First-principles data

According to DFT (PBEsol), BeOsSn (I4mm) has a lowest optical phonon frequency at Γ (imaginary shown as negative) of 120.6 cm^-1.
According to SCAN0, CuHgNaSe4Sn (I-4) (-1.2% biaxial strain parallel to (110)) has a computed electronic band gap of 1.5 eV.
At the PET-OMat-S+D3(BJ) (machine-learned potential) level, defect chalcopyrite Al2Se4Zn shows an E − E(P-42m) of -6.15 meV per atom.
According to DFT (PBEsol), Ba2CaO5Sr2 (Cm) has a computed electronic band gap of 2.3 eV.
At the DFT-LDA level, AgCu2Sn (I-4m2) shows a formation energy per atom of 0.1 eV per atom.
According to SCAN, Ta2Os (P-3m1) has a near-Fermi-level density of states (DOS, window half-width ≈ 0.2 eV) of 0.340 states/eV per atom.
According to DFT (PBEsol), O4TaY (I-4m2) (remark: without LO-TO splitting) has a highest phonon wavenumber at q = 0 (without LO–TO splitting) of 707 cm^-1. As measured, O4TaY (M fergusonite (monoclinic)) has a highest zone-centre phonon of 825 cm⁻¹ (Raman-active modes only, Raman spectroscopy).
At the PBEsol+DMFT level, MoW3 (Fm-3m) shows a max. long-lived d moment (PM state) of 0.091 μB, a maximum equal-time d-shell moment of 1.712 μB and a m*/m_band of 1.026.
At the DFT (PBEsol) level, CaGe2Ir2 (I4/mmm) shows a volume of 18 Å³/atom.
At the DFT (r2SCAN) level, In4PSb3 (Cm) shows a volume of 33 Å³/atom.
At the DFT-LDA level, SSe2TeZn4 (I-42m) (under uniaxial strain of -2% in the [001] direction) shows a volume of 22 Å³/atom.
According to DFT-LDA, CuGeLu (P6_3mc) has a near-Fermi-level density of states (DOS, window half-width ≈ 0.2 eV) of 0.145 states/eV per atom.
At the DFT (PBEsol) level, Li6OTe2 (Fm-3m) shows a static dielectric constant of 16.
At the hybrid DFT (HSE06) level, LiLu2O6Ru (P2_1/c) (uniaxially strained by -2.4% along [010], zero transverse strain) shows an average distance from each atom to its closest neighbor of 1.987 Å, a minimum distance from Lu to its nearest neighbors of 2.174 Å and a largest Lu–ligand distance in the first coordination shell of 2.802 Å.
According to hybrid DFT (HSE06), Ba4ZnIn (P4/mmm) (remark: doubtful) has a near-Fermi-level density of states (DOS, window half-width ≈ 0.2 eV) of 0.557 states/eV per atom.
According to hybrid DFT (HSE06), AgAuIn3Sn (Pmm2) has a formation energy per atom of -0.1 eV per atom.
At the HSE06+D3(BJ) level, Ga5Al3TeSe7 (P3m1) shows a volume of 24 Å³/atom.
According to DFT (r2SCAN), CuSe6Y3 (P-1) has a volume of 25 Å³/atom.
According to DFT (PBEsol), AlRuW2 (Cmmm) has a volume of 15 Å³/atom.
According to PET-OMAD-S+D3(BJ) (machine-learned potential), CSi (Cmmm) (2 GPa) has a volume of 14 Å³/atom. As measured, CSi (R3m) at ambient pressure has a volume of 10.36 Å³/atom (diffraction).
According to rVV10, Sc2GeSb2Te7 (P-3m1) has a m_e* of 0.62 m_e.
According to DFT (r2SCAN), HfS2 (Pbcn) has a frequency of the highest optical mode at Γ in the computed cell of 405.1 cm^-1.
According to hybrid DFT (HSE06), Rh2PdSb (I4/mmm) (remark: doubtful: it includes the strain energy of another functional's geometry) has a formation energy per atom of -0.5 eV per atom.
At the DFT (r2SCAN) level, TiAgAu (I4mm) shows a magnetic moment of 0.2 μB/atom.